DFT results

Within PET-MAD-S 1.6 (machine-learned potential), AlGeO<sub>3</sub> [P-31m] is found to have a lowest optical phonon at the zone centre (negative if imaginary) of 195.8 cm⁻¹, a mean lattice thermal conductivity at 300 K of 34.66 W/(m K), a lattice thermal conductivity across the c axis at 300 K of 39.53 W/(m K), a lattice thermal conductivity along the c axis at 300 K of 24.93 W/(m K) and a mean lattice thermal conductivity at 300 K with a single isotope of each element of 35.92 W/(m K). RuPdAlGa [Pmmm] was studied in LDA, where its density of states within about 0.2 eV of the Fermi level equals 0.305 states/eV per atom and its mean Fermi velocity equals 5.506 10⁵ m/s. rhombohedral lithium niobate [R3c] (at 3 GPa) was studied in r2SCAN, where its volume equals 10.3 Å³ per atom. When LiNbO3 (R3c) at ambient pressure is measured, the volume is 10.55 Å³/atom (diffraction). Within LDA, ScZrRuPt [F-43m] is found to have a density of states within about 0.2 eV of the Fermi level of 0.725 states/eV per atom, a mean Fermi velocity of 4.433 10⁵ m/s, an elastic constant C11 of 176.2 GPa, an elastic constant C12 of 190.1 GPa and an elastic constant C44 of 66.08 GPa. KInC<sub>2</sub>O<sub>6</sub> [R-3] ((0001)-plane biaxial strain: -0.8%) was studied in r2SCAN, where its lowest optical phonon at the zone centre (negative if imaginary) equals 103.9 cm⁻¹, its mean electronic relative permittivity equals 2.608, its long-wavelength refractive index (mean over directions) equals 1.615 and its birefringence (extraordinary less ordinary index) equals -0.217. Within LDA, La2Ir3Ga [R-3m] is found to have a density of states within about 0.2 eV of the Fermi level of 0.496 states/eV per atom. Fe<sub>2</sub>Rh [Fd-3m] was studied in r2SCAN (remark: doubtful; without LO-TO splitting), where its highest zone-center phonon equals 477 cm⁻¹. CdPbC<sub>4</sub>N<sub>4</sub>S<sub>4</sub> [C2] was studied in BEEF-vdW (remark: doubtful: it relaxed to a cell whose proportions differ from the given one's by over 8%), where its calculated band gap equals 2.64 eV. W<sub>2</sub>NbMo<sub>5</sub> [C2/m] was studied in MACE-MPA-0 (machine-learned potential), where its volume equals 16.1 Å³ per atom. Within r2SCAN, HfNb3O6 [R-3] is found to have a formation energy of -2.90 eV per atom. Within HSE06, LiZn<sub>2</sub>GaO<sub>4</sub> [I-42m] is found to have a lattice constant a of 4.525 Å, a lattice constant c of 8.889 Å, a density of 4.953 g/cm³ and a mean distance to the nearest neighbour of 1.902 Å. PdPt<sub>2</sub>Pb<sub>2</sub> [R-3m] was studied in PBEsol, where its lowest optical phonon at the zone centre (negative if imaginary) equals 73.62 cm⁻¹.